Simulation summary

Y2C electride (R-3m), (11-20) surface, 10.7 Å film by r2SCAN+SOC => work function φ 2.76 eV [experimental value: Y2C (R-3m): work function 2.9 eV (polycrystal, photoelectron spectroscopy)]
Al7P3As4 (R3m), Si substituting for Al (site 2 of 7), 1 in 21 by DFT-r2SCAN => unit-cell parameter a 3.953 Å, c 67.57 Å, average distance from the dopant site to its 4 nearest neighbors 2.359 Å, volume change per atom -0.398 %
YNiGe (Pnma), neutral nickel-on-germanium antisite defect (Ni_Ge), vs. pure elements, 24 atoms/cell by DFT-r2SCAN => defect formation enthalpy ΔHf 1.96 eV
(11-20)-oriented Au5CuSn6 surface (P-31m), 3.7 Å thick film by DFT-HSE06 => work function φ 4.40 eV
Y5Ir4Pd (P4/mmm), neutral Ir vacancy (site 1 of 2), 40-atom cell, from the pure elements by DFT-r2SCAN => defect formation enthalpy ΔHf 1.40 eV
RhNiCu2 (R-3m), (11-20) surface, 6.4 Å film by DFT-r2SCAN => average nearest-neighbor distance 2.433 Å, geometric slab thickness excluding atomic radii 5.136 Å, minimum interatomic distance 2.320 Å
(0 1 0)-oriented SnGe3Se3Te surface (Cm), 8.1 Å thick film by DFT-PBEsol => E_vac − E_VBM 4.66 eV
D019 WIr3, copper substitutional on iridium (Cu_Ir), substitution level 1/18 by DFT-PBEsol => substitution energy 1.13 eV
Sc4Ru7Ge6 (Im-3m), iridium substitutional on ruthenium (Ir_Ru) (6-fold site), substitution level 1/14 by r2SCAN+rVV10 => density of states within about 0.4 eV of the Fermi energy 0.669 states/eV per atom
(1 0 0)-oriented Ni2CuAl surface (I4/mmm), 5.6 Å thick film by MACE-MPA-0 (machine-learned potential) => surface formation energy 1.90 J/m2
Zr3Pd2Al (P4/mmm) by DFT-r2SCAN => density of states within about 0.4 eV of the Fermi energy 0.856 states/eV per atom
YAgPd4Bi2 (P4/mmm) by PET-MAD-S 1.6 (machine-learned potential) => average volume per atom 19.6 Å^3/atom
LiZn2GaSe4 (I-42m) by DFT-HSE06 => theoretical largest energy gap near the Fermi level 2.698 eV, theoretical energy gap between occupied and unoccupied states 2.698 eV
Ca6ZnGa (I4/mmm), neutral Ga-on-Zn antisite, 32-atom cell, from the pure elements by optB88-vdW => defect formation enthalpy ΔHf -0.31 eV
Sn3PbSi2 (I-4m2) by DFT-r2SCAN => density of states within about 0.4 eV of the Fermi energy 0.096 states/eV per atom
Ca4PAsBr2 (P2/m), Se substituting for Br (site 2 of 2), 1 in 8 by DFT-r2SCAN => unit-cell parameter a 7.423 Å, lattice parameter b 4.201 Å, c 7.459 Å, average distance from the dopant site to its 6 nearest neighbors 3.035 Å, volume change per atom -1.164 %